{"formula": "inverse spinel NiGa2O4", "sg": "Imma, No. 74", "xc": "Boltzmann equation in r²SCAN+U", "remark": "without scattering by spins", "κ_lat anisotropy ratio (max/min) at 300 K from BTE calculations using r2SCAN with a Hubbard U correction": 1.04, "lattice thermal conductivity along the least conductive direction at 300 K (BTE, r2SCAN+U) [W m-1 K-1]": 35.39, "isotropically averaged lattice contribution to the thermal conductivity at 300 K (DFT+U, r2SCAN functional) [W m-1 K-1]": 36.0, "lab value": "NiGa2O4 (alloy, Fd-3m): thermal conductivity 4 W/(m K) (film, 40 nm, 295 K, time-domain thermoreflectance)"}